Crystal; Space group; Case; Functional; Remark; Result; experiment
trigonal Zr₂Nb₆C₃N₅; #156; -; DFT (PBE); -; "unit-cell parameter a 3.072 Å; cell length c 22.94 Å; crystal density 7.492 g/cm³; mean nearest-neighbour distance 2.266 Å; minimum first-shell distance around Nb 2.238 Å; longest Nb bond length in the first coordination shell 2.299 Å"; -
orthorhombic LiAg₃Pd₂H₄; #38; uniaxially strained by +2% along [100], zero transverse strain; MS2; -; average DOS within approximately ±0.2 eV of the Fermi level 0.125 states/eV per atom; -
trigonal MgCdZnS₃; #156; -; DFT (PBE); -; computed min. direct gap 1.701 eV; -
monoclinic GaInO₃; #12; at a pressure of 4 GPa; DFT (PBE); -; volume 12 Å³/atom; GaInO3 (P63/mmc) at ambient pressure: volume = 11.42 Å³/atom (diffraction)
orthorhombic WGa₂B₂; #44; -2.4% biaxial strain parallel to (100), zero out-of-plane strain; DFT (PBE); -; "mean nearest-neighbour distance 2.030 Å; minimum first-shell distance around B 1.697 Å; longest B bond length in the first coordination shell 1.697 Å"; -
Pb2TiSnO6; Fm-3m; -; LAK; doubtful: it includes the strain energy of another functional's geometry; E_form -2.2 eV per atom; -
CoAgAl2; P4/mmm; spins alternating (001) planes; DFT (PBEsol); -; "average DOS within approximately ±0.4 eV of the Fermi level 0.396 states/eV per atom; largest single-site spin moment (m_max) 0.470 Bohr magnetons; energy relative to the ferromagnetically initialized state -5.24 meV per Co atom"; -
monoclinic HfZr₂TiO₈; #6; -2.25% equibiaxial strain in (100); DFT (PBEsol); -; volume 11 Å³/atom; -